Benchmark for V3CAs (Cmcm)

### Volume
| source | value | notes |
|---|---|---|
| N12 | 11.44 Å³/atom | calculated |
| r²SCAN+SOC | 11.98 Å³/atom | calculated |
| DFT-HSE06 | 11.71 Å³/atom | calculated |
| DFT-r2SCAN | 11.98 Å³/atom | calculated |
| PET-OMAD-S (machine-learned potential) | 11.73 Å³/atom | calculated |
| DFT-PBE | 12.15 Å³/atom | calculated |
| r²SCAN+rVV10 | 11.89 Å³/atom | calculated |
| DFT-PBEsol | 11.73 Å³/atom | calculated |
| lab | 12.21 Å³/atom | diffraction |